First-principles data

Crystal	Space group	Case	Theory	Volume per atom [Å³/atom]	experiment
HgGaAlTe4	#82	-	DFT (r2SCAN)	32.9	-
Ca3BiBrCl2	#123	-	DFT (PBEsol)	30.7	-
Y3H3I2ClBr3	#8	-	r2SCAN+D3(BJ)	23.6	-
MgCu2GeTe4	#121	(001) biaxial strain, ε = +1.5%	DFT (PBEsol)	28.1	-
B5N3PAs	#44	at p = 4 GPa	PET-OMat-S (machine-learned potential)	8.2	-
CuAu-ordered Ga0.5Al0.5As	-	at p = 2 GPa	DFT-LDA	21.8	-
MgZrNi2	#225	-	r2SCAN+rVV10	14.8	-
TaRh4Al5	#123	-	SevenNet-0 (machine-learned potential)	14.2	-
Y2ScInN4	#65	(001) biaxial strain, ε = -1.2%	TM	13.2	-
monoclinic Ga2Se3	-	(010) biaxial strain, ε = +1.5%	DFT (PBEsol)	24.9	unstrained Ga2Se3 (Cc): volume = 24.56 Å³/atom (diffraction)
In3NP2	Imm2	-	DFT-LDA	20.9	-
LiYSeTe	#160	-	DFT (PBEsol)	24.7	-